Calculated properties

Calculations on O6Si2Sn in C2 (under biaxial strain of +1.6% in the (001) plane) with GGA-PBEsol yield a volume of 14.5 Å³/atom.
Calculations on a sheet of SnSe with HSE03 yield an electron affinity of 3.28 eV.
With GGA-PBE, we obtain for CuHgNa in P-6m2 a shear modulus (Hill average) of 12.09 GPa, a Young's modulus (Hill average) of 31.66 GPa, an elastic constant C11 of 70.91 GPa, an elastic constant C12 of 41.95 GPa, an elastic constant C13 of 20.99 GPa and an elastic constant C33 of 18.96 GPa.
Calculations on BFeN2 in P-3m1 with rev-vdW-DF2 yield a density of states within about 0.2 eV of the Fermi level of 0.410 states/eV per atom.
Calculations on B5GaN6 in P-62m (under biaxial strain of -0.8% in the (11-20) plane) with r2SCAN+D3(BJ) yield a hole mass (harmonic mean over directions) of 0.945 m_e, an energy relative to the unstrained cell of 1.646 meV/atom and a mean in-plane stress, positive in tension of -3.130 GPa.
With GGA-PBEsol, we obtain for HfN5V4 in I4/m a density of states within about 0.2 eV of the Fermi level of 0.531 states/eV per atom.
Calculations on CoFe3Ni8 in Pmmm (under biaxial strain of -2.25% in the (100) plane) with GGA-PBEsol yield a net magnetic moment of 1.21 μB/atom.
Calculations on Ge4SiSn2Zr in Cm (Cm ordering, 0% unlike pairs) with PET-OMAD-S (machine-learned potential) yield a formation energy of 0.05 eV/atom.
With HSE06@PBE, we obtain for CdClHO in P6_3mc a calculated smallest direct gap of 3.838 eV.
With r²SCAN, we obtain for C2MoSi in P3m1 ([0001] axis strained uniaxially by +1.5%) a mean transverse strain of -0.330 %.
With GGA-PBEsol, we obtain for Al2Be2NiZn in Pm a calculated band gap of 0.00 eV.
Calculations on SnO2 in P213 with DFT-LDA yield a mean electron effective mass of 0.39 m_e. In the lab, SnO2 (P42/mnm) shows an electron mass of 0.3 m_e (density-of-states).
With r²SCAN, we obtain for rock salt barium selenide (at a pressure of 0.5 GPa) a lattice constant a of 6.631 Å, a density of 4.927 g/cm³, a mean distance to the nearest neighbour of 3.316 Å and a shortest distance from Ba to another atom of 3.316 Å. In the lab, BaSe (B1, Fm-3m) at ambient pressure shows a density of 5.02 g/cm³. In the lab, BaSe (Fm-3m) at ambient pressure shows a = 6.6 Å.
With PBE+D3(BJ), we obtain for PtS2Se2Ti in Pm a lattice constant a of 5.656 Å, a lattice constant b of 3.537 Å, a lattice constant c of 5.826 Å, a density of 6.627 g/cm³, a mean distance to the nearest neighbour of 2.416 Å and a β of the conventional cell of 90.47 °.
Calculations on ReSe4Ti in P-6m2 with GGA-PBE (remark: doubtful: it includes the strain energy of another functional's geometry) yield a formation energy of -0.56 eV/atom.
Calculations on alpha-tantalum metal with DFT-LDA yield a volume of 17.1 Å³/atom. As measured, it has a volume of 18.01 Å³/atom (diffraction).